{"formula": "SmVO3", "sg": "No. 62", "xc": "r2SCAN+U", "bulk modulus [GPa]": 198}
{"formula": "Cu6ZnSi", "sg": "No. 225", "xc": "r²SCAN", "bulk modulus [GPa]": 159}
{"formula": "TlYS2", "sg": "R-3m", "xc": "r2SCAN+rVV10", "D_calc [g/cm3]": 5.76, "energy above the convex hull of competing phases [meV atom⁻¹]": -38, "cohesive energy of the solid [eV atom⁻¹]": 4.95}
{"formula": "Ti3ON", "sg": "No. 12", "case": "double counting: following, bands: pbesol, kelvin: 600", "xc": "PBEsol+DMFT at 600 K, paramagnetic", "DMFT-calculated electronic gap of the paramagnet [eV]": 0.0, "DMFT quasiparticle mass enhancement m*/mb": 1.23, "DMFT Sommerfeld coefficient per mole of formula units [mJ/(mol K²)]": 9.7, "long-time local moment from DMFT [μB]": 0.14, "DMFT instantaneous local magnetic moment [μB]": 1.554}
{"formula": "InAsSe", "sg": "Pnma", "xc": "r²SCAN", "formation enthalpy [eV atom⁻¹]": -0.43}
{"formula": "SrV4O8", "sg": "No. 14", "xc": "r2SCAN+U", "formation enthalpy [eV atom⁻¹]": -2.65}
{"formula": "MgMnF6", "sg": "No. 148", "case": "(01-12) face", "xc": "r2SCAN+U", "surface energy per unit area [J/m^2]": 0.43}
{"formula": "BaPd3P2", "sg": "C2/m", "case": "(51-2) surface", "xc": "r²SCAN", "remark": "perhaps lowered by a distortion", "surface energy per unit area [J/m^2]": 0.76}
{"formula": "ScNi3Si2", "sg": "P6/mmm", "xc": "r²SCAN", "bulk modulus [GPa]": 177}
{"formula": "wurtzite gallium monophosphide", "sg": "No. 186", "experiment": "GaP (wurtzite, P63mc): band gap 2.13 eV (nanostructure, 4 K)", "xc": "HSE06", "calculated minimum direct band gap [eV]": 2.20}
{"formula": "ZnBe3O4", "sg": "No. 121", "case": "(110) face", "xc": "r²SCAN", "surface energy per unit area [J/m^2]": 1.36}
{"formula": "LiCaP", "sg": "No. 187", "xc": "r²SCAN", "net spin moment [μ_B/atom]": 0.00}
{"formula": "TiO", "sg": "P-62m", "experiment": "TiO (Fm-3m): volume 9.11 Å³/atom (diffraction)", "xc": "PBEsol", "atomic volume [A^3/atom]": 10.1}
{"formula": "β-TeI", "sg": "C2/m", "experiment": "density 5.56 g/cm³ (β, single crystal, X-ray density, X-ray diffraction)", "xc": "r2SCAN+rVV10", "D_calc [g/cm3]": 5.46, "energy above the convex hull of competing phases [meV atom⁻¹]": 0, "cohesive energy of the solid [eV atom⁻¹]": 2.07}
{"formula": "SbTeBr", "sg": "No. 156", "xc": "r2SCAN+rVV10", "D_calc [g/cm3]": 5.50, "energy above the convex hull of competing phases [meV atom⁻¹]": -26, "cohesive energy of the solid [eV atom⁻¹]": 2.65}
{"formula": "MAB phase Mn2AlB2", "sg": "Cmmm", "case": "(111) surface", "xc": "r²SCAN", "electron work function [eV]": 4.77}
{"formula": "β-tin(II) tetraborate", "xc": "r²SCAN", "calculated dE_g/d ln V [eV]": -0.11, "band gap pressure coefficient [meV per GPa]": 0.8, "calculated volume deformation potential of the minimum direct band gap [eV]": -1.31}
{"formula": "MgPt", "sg": "P213", "case": "(210) surface", "xc": "r²SCAN", "electron work function [eV]": 4.11}
{"formula": "CoIrO4", "sg": "No. 65", "xc": "r²SCAN", "maximum magnetic moment on an individual atom [μB]": 0.20, "volume magnetization μ0M [T]": 0.00, "Fermi-level spin polarization magnitude [%]": 0.00, "energy change from FM to the most stable non-FM ordering [meV per magnetic atom]": -4}
{"formula": "U3O8(OH)2", "sg": "No. 2", "xc": "r²SCAN", "calculated bandgap [eV]": 2.36}
{"formula": "ThPt2", "sg": "No. 139", "xc": "r²SCAN", "bulk modulus [GPa]": 159}
{"formula": "VFeCoGe", "sg": "No. 216", "xc": "the RPA on formation and cohesion (on r2SCAN's orbitals)", "remark": "from ferromagnetic hcp Co", "random-phase-approximation (RPA) formation energy [eV atom⁻¹]": -0.174}
{"formula": "RbMgBO3", "sg": "No. 198", "xc": "diffusion Monte Carlo on cohesion (with LDA's fixed nodes)", "DMC atomization energy per atom [eV atom⁻¹]": 5.45}
{"formula": "Ta2WRu", "sg": "Fm-3m", "xc": "r²SCAN", "bulk modulus [GPa]": 268}